First-principles data

## rhombohedral Sn2Au7RbCs3 (R3m)
PBEsol results
mean atomic volume: 30 A^3/atom

## ilmenite-type ZnGeO3 (R-3)
PET-MAD-S 1.6 (machine-learned potential) results
mean atomic volume: 10 A^3/atom

## triclinic WNbS4 (P1)
PBE+D3(BJ) results
mean atomic volume: 18 A^3/atom

## tetragonal SnAuCu (I4/mmm)
PBE results
mean atomic volume: 19 A^3/atom

## orthorhombic PtSi (Pnma)
PBE results
mean atomic volume: 15 A^3/atom
observed: volume 14.79 Å³/atom (diffraction)

## HfSn2S2Se4 (Cm)
PBE+D3(BJ) results
mean atomic volume: 24 A^3/atom

## orthorhombic VNb2C3 (Immm)
PBE results
mean atomic volume: 11 A^3/atom

## monoclinic Nb2ZrCN2 (C2/m)
MACE-MPA-0 (machine-learned potential) results
mean atomic volume: 12 A^3/atom

## tetragonal SnIn (P4/mmm)
MACE-MPA-0 (machine-learned potential) results
mean atomic volume: 27 A^3/atom

## tetragonal zirconium germanate (I41/a)
PBEsol results
mean atomic volume: 10 A^3/atom
observed: volume 10.41 Å³/atom (diffraction)

## GaAlO3 (R3)
SevenNet-0 (machine-learned potential) results
mean atomic volume: 10 A^3/atom

## ZrGa2-type Al2Ti
PBE results
mean atomic volume: 16 A^3/atom
observed: volume 16.09 Å³/atom (diffraction)

## molybdenum
PET-OMAD-S (machine-learned potential) results
mean atomic volume: 15 A^3/atom
observed: volume 15.58 Å³/atom (diffraction)

## Ru2RhAl3 (P-3m1)
MACE-MPA-0 (machine-learned potential) results
mean atomic volume: 14 A^3/atom

## monoclinic Sc2YN3 (C2/m)
PBE results
mean atomic volume: 13 A^3/atom

## trigonal Ti3PbBa2O9 (P3m1)
MACE-MPA-0 (machine-learned potential) results
mean atomic volume: 13 A^3/atom

## smithsonite (zinc carbonate) (R-3c)
PBE+U results
mean atomic volume: 10 A^3/atom
observed: volume 9.39 Å³/atom (diffraction)

## rhombohedral AlBiSc2O6 (R3)
SevenNet-0 (machine-learned potential) results
mean atomic volume: 12 A^3/atom

## AlGa3N4 (P-43m)
PBEsol results
mean atomic volume: 11 A^3/atom

## HYO2 (Pmn21)
LDA results
mean atomic volume: 11 A^3/atom

## monoclinic In5AlPAs5 (Pm)
PET-MAD-S 1.6 (machine-learned potential) results
mean atomic volume: 27 A^3/atom

## orthorhombic ZnCd3Se2Te2 (Cmm2)
PET-MAD-S 1.6 (machine-learned potential) results
mean atomic volume: 30 A^3/atom

## monoclinic AlIn3N4 (Cm)
r2SCAN results
mean atomic volume: 14 A^3/atom

## orthorhombic Al2ScYN4 (Pmmm)
PET-OMAD-S (machine-learned potential) results
mean atomic volume: 11 A^3/atom

## galena (lead sulfide) (Fm-3m)
PET-OMAD-S (machine-learned potential) results
mean atomic volume: 26 A^3/atom
observed: volume 25.91 Å³/atom (150 K, diffraction)

## orthorhombic zirconium titanate (Pmn21)
rigid-ion Morse (force field) results
mean atomic volume: 19 A^3/atom

## tetragonal AlBP2 (P-4m2)
PBE results
mean atomic volume: 16 A^3/atom

## cubic PtNi3Y4Sb4 (P-43m)
PBE results
mean atomic volume: 22 A^3/atom

## Al4PAs2Sb (Pmm2)
PBE results
mean atomic volume: 24 A^3/atom

## orthorhombic Ta3B4 (Immm)
PBE results
mean atomic volume: 10 A^3/atom
observed: volume 10.30 Å³/atom (diffraction)

## ZrV2CN2 (P3m1)
PET-OMat-S (machine-learned potential) results
mean atomic volume: 10 A^3/atom

## trigonal HgAs2O6 (P-31m)
MACE-MPA-0 (machine-learned potential) results
mean atomic volume: 12 A^3/atom
observed: volume 11.28 Å³/atom (293 K, diffraction)